1. cubic magnesium cobalt sulfide in Fd-3m, temperature: 300: Boltzmann equation in the hybrid HSE06 average lattice thermal conductivity at 300 K (HSE06) 25.9 W m-1 K-1, lattice thermal conductivity along the least conductive direction at 300 K (BTE, HSE06) 25.93 W m-1 K-1, κL anisotropy (max/min) at 300 K from the HSE06 phonon BTE 1.00, mode-averaged relative phonon linewidth ⟨Γ/ω⟩ (HSE06 + BTE, 300 K) 0.38 %, HSE06 BTE fraction of phonon thermal conductivity arising from intermode tunneling at 300 K 1.87 %
2. monoclinic LuCu2O4 in C2/c, temperature: 300: Boltzmann equation in the hybrid HSE06 (remark: without scattering by spins) average lattice thermal conductivity at 300 K (HSE06) 12.28 W m-1 K-1, lattice thermal conductivity along the least conductive direction at 300 K (BTE, HSE06) 11.03 W m-1 K-1, κL anisotropy (max/min) at 300 K from the HSE06 phonon BTE 1.26
3. monoclinic nickel(II) bromate in P2_1, temperature: 300: Boltzmann equation in the hybrid HSE06 (remark: without scattering by spins) average lattice thermal conductivity at 300 K (HSE06) 0.96 W m-1 K-1, lattice thermal conductivity along the least conductive direction at 300 K (BTE, HSE06) 0.58 W m-1 K-1, κL anisotropy (max/min) at 300 K from the HSE06 phonon BTE 2.07
4. monoclinic Ba2LaTaO6 in P2_1/c, temperature: 300: Boltzmann equation in the hybrid HSE06 average lattice thermal conductivity at 300 K (HSE06) 1.13 W m-1 K-1, lattice thermal conductivity along the least conductive direction at 300 K (BTE, HSE06) 1.09 W m-1 K-1, κL anisotropy (max/min) at 300 K from the HSE06 phonon BTE 1.06, mode-averaged relative phonon linewidth ⟨Γ/ω⟩ (HSE06 + BTE, 300 K) 6.90 %, HSE06 BTE fraction of phonon thermal conductivity arising from intermode tunneling at 300 K 42.05 %
5. tetragonal Hf2TiO6 in P4_2/mnm, temperature: 300: Boltzmann equation in the hybrid HSE06 average lattice thermal conductivity at 300 K (HSE06) 7.4 W m-1 K-1, lattice thermal conductivity along the least conductive direction at 300 K (BTE, HSE06) 7.08 W m-1 K-1, κL anisotropy (max/min) at 300 K from the HSE06 phonon BTE 1.14, mode-averaged relative phonon linewidth ⟨Γ/ω⟩ (HSE06 + BTE, 300 K) 3.14 %, HSE06 BTE fraction of phonon thermal conductivity arising from intermode tunneling at 300 K 7.81 %
6. orthorhombic CuPd3O4 in Cmmm, temperature: 300: Boltzmann equation in the hybrid HSE06 (remark: without scattering by spins) average lattice thermal conductivity at 300 K (HSE06) 85.2 W m-1 K-1, lattice thermal conductivity along the least conductive direction at 300 K (BTE, HSE06) 76.65 W m-1 K-1, κL anisotropy (max/min) at 300 K from the HSE06 phonon BTE 1.29
7. cubic LiVRuSi in F-43m, temperature: 300: Boltzmann equation in the hybrid HSE06 average lattice thermal conductivity at 300 K (HSE06) 35.4 W m-1 K-1, lattice thermal conductivity along the least conductive direction at 300 K (BTE, HSE06) 35.38 W m-1 K-1, κL anisotropy (max/min) at 300 K from the HSE06 phonon BTE 1.00, mode-averaged relative phonon linewidth ⟨Γ/ω⟩ (HSE06 + BTE, 300 K) 0.30 %, HSE06 BTE fraction of phonon thermal conductivity arising from intermode tunneling at 300 K 1.03 %
8. hexagonal La2O3 in P-3m1, temperature: 300: Boltzmann equation in the hybrid HSE06 average lattice thermal conductivity at 300 K (HSE06) 3.3 W m-1 K-1, lattice thermal conductivity along the least conductive direction at 300 K (BTE, HSE06) 3.08 W m-1 K-1, κL anisotropy (max/min) at 300 K from the HSE06 phonon BTE 1.09, mode-averaged relative phonon linewidth ⟨Γ/ω⟩ (HSE06 + BTE, 300 K) 4.71 %, HSE06 BTE fraction of phonon thermal conductivity arising from intermode tunneling at 300 K 9.25 %
9. tetragonal InGa4N5 in I-4, temperature: 300: Boltzmann equation in the hybrid HSE06 average lattice thermal conductivity at 300 K (HSE06) 83.7 W m-1 K-1, lattice thermal conductivity along the least conductive direction at 300 K (BTE, HSE06) 82.11 W m-1 K-1, κL anisotropy (max/min) at 300 K from the HSE06 phonon BTE 1.03, mode-averaged relative phonon linewidth ⟨Γ/ω⟩ (HSE06 + BTE, 300 K) 0.22 %, HSE06 BTE fraction of phonon thermal conductivity arising from intermode tunneling at 300 K 0.13 %; vs experiment: InGa4N5 (alloy, P63mc): thermal conductivity 4.7 W/(m K) (film, doped, 125 nm, along c, 295 K, time-domain thermoreflectance)
10. tetragonal ZnMn2WN4 in I-4, temperature: 300: Boltzmann equation in the hybrid HSE06 (remark: without scattering by spins) average lattice thermal conductivity at 300 K (HSE06) 33.1 W m-1 K-1, lattice thermal conductivity along the least conductive direction at 300 K (BTE, HSE06) 31.76 W m-1 K-1, κL anisotropy (max/min) at 300 K from the HSE06 phonon BTE 1.06
11. defect chalcopyrite ZnGa2S4 in I-4, temperature: 300: Boltzmann equation in the hybrid HSE06 average lattice thermal conductivity at 300 K (HSE06) 15.7 W m-1 K-1, lattice thermal conductivity along the least conductive direction at 300 K (BTE, HSE06) 13.90 W m-1 K-1, κL anisotropy (max/min) at 300 K from the HSE06 phonon BTE 1.39, mode-averaged relative phonon linewidth ⟨Γ/ω⟩ (HSE06 + BTE, 300 K) 0.87 %, HSE06 BTE fraction of phonon thermal conductivity arising from intermode tunneling at 300 K 0.43 %
12. triclinic Ag2BeSiO4 in P1, temperature: 300: Boltzmann equation in the hybrid HSE06 average lattice thermal conductivity at 300 K (HSE06) 2.19 W m-1 K-1, lattice thermal conductivity along the least conductive direction at 300 K (BTE, HSE06) 2.03 W m-1 K-1, κL anisotropy (max/min) at 300 K from the HSE06 phonon BTE 1.16, HSE06 average phonon linewidth-to-frequency ratio at 300 K 3.8 %, HSE06 BTE fraction of phonon thermal conductivity arising from intermode tunneling at 300 K 29.94 %